TaNbC [P3m1], P3m1 order with 33% unlike pairs
functional: MS2
computed VBM–CBM gap: 0.00 eV

Na6Cl5Br [Cmmm], -1.5% (010) biaxial strain
functional: PBE
computed VBM–CBM gap: 4.88 eV

Y4O4SeTe [C2/m]
functional: PBEsol
computed VBM–CBM gap: 1.31 eV

SrH4As2O8 [P-1]
functional: PBE
computed VBM–CBM gap: 3.77 eV

aluminum trihydride (AlH3) [R-3c]
functional: GW (G0W0 from PBE)
computed VBM–CBM gap: 4.26 eV
measured: optical gap = 3.72 eV (powder, UV-vis diffuse reflectance absorption edge)

ZnCdO2 [R3m], +0.5% (0001) biaxial strain
functional: PBEsol
computed VBM–CBM gap: 0.00 eV

CuSc [Pm-3m], using the ScAg cell parameters
functional: optB86b-vdW
computed VBM–CBM gap: 0.00 eV
measured: unstrained CuSc (CsCl type, Pm-3m): band gap = 0 eV (a metal, no gap)

Na6CS [Pmmm]
functional: PBEsol
computed VBM–CBM gap: 0.00 eV

cubic perovskite cesium calcium tribromide [Pm-3m]
functional: PBEsol
computed VBM–CBM gap: 4.41 eV

GeSn2N4 [P21/m]
functional: PBEsol
computed VBM–CBM gap: 0.54 eV

SnGeN2 [Ima2]
functional: RPBE+D3
computed VBM–CBM gap: 0.81 eV

Bi2Al4O9 [Pbam], -1% biaxial strain in the (001) plane
functional: PBE0@PBE
computed VBM–CBM gap: 4.65 eV

ZnMgSSe [P3m1], under an applied pressure of 3 GPa
functional: HSE06@PBE
computed VBM–CBM gap: 3.14 eV

TaWMo3Cu [R3m]
functional: PBEsol
computed VBM–CBM gap: 0.00 eV

RuAs4 [P21/c], -1% (100) biaxial strain
functional: PBE
remark: doubtful: the gap is so narrow that the bands may be crossed or inverted
computed VBM–CBM gap: 0.04 eV

MnP-type NiSi [Pnma], -2.4% biaxial strain in the (010) plane, other dimensions held
functional: r²SCAN
computed VBM–CBM gap: 0.00 eV
measured: unstrained NiSi (Pnma): band gap = 0 eV (a metal, no gap)

copper monoxide (CuO) [P42/mmc], +1.6% (001) biaxial strain
functional: PBEsol
computed VBM–CBM gap: 0.00 eV

CdLi2SiTe4 [I-4], +4.5% shear deformation between [100] and [001]
functional: PBE
computed VBM–CBM gap: 1.55 eV

TiWC [Pna21], -0.75% (001) biaxial strain
functional: PBE
computed VBM–CBM gap: 0.00 eV

HgCd2MgSe4 [Cm]
functional: PBE+D3(BJ)
computed VBM–CBM gap: 0.66 eV

Mg3PSb [P3m1], at 2 GPa
functional: PBE0@PBE
remark: doubtful: the k-points may have missed a band edge, or a crossing of bands
computed VBM–CBM gap: 1.87 eV

SnBrI [P3m1]
functional: HSE06@PBE
computed VBM–CBM gap: 2.54 eV

lithium metahafnate (Li2HfO3) [C2/m], +1% (001) biaxial strain
functional: HSE06@PBE
computed VBM–CBM gap: 5.96 eV

PbCd2GeAs4 [I-4]
functional: mBJ
computed VBM–CBM gap: 0.00 eV

Pb2Ni3La [P6/mmm]
functional: r²SCAN
computed VBM–CBM gap: 0.00 eV

Ga2TeSe, two-dimensional (2D) nanosheet
functional: LDA
computed VBM–CBM gap: 1.17 eV

GaAlCdS4 [P2], uniaxial strain ε = +1% along [100]
functional: PBE
computed VBM–CBM gap: 2.38 eV

Hf2ZrTaO8 [Pmm2], +1% biaxial strain in the (001) plane, other dimensions held
functional: PBEsol
computed VBM–CBM gap: 0.00 eV

HfGeO4 [P-421m]
functional: AM05
computed VBM–CBM gap: 2.17 eV

GeSi2N4 [P21/m], uniaxial strain ε = +1.6% along [001]
functional: PBE
computed VBM–CBM gap: 3.36 eV

lead monosulfide (PbS) [Fm-3m], using the PbSe cell parameters
functional: GW (G0W0 from LDA)
computed VBM–CBM gap: 1.30 eV
measured: unstrained PbS (Fm-3m): band gap = 0.41 eV (direct)

BiSnSbSe4, two-dimensional (2D) nanosheet
functional: r²SCAN
computed VBM–CBM gap: 0.74 eV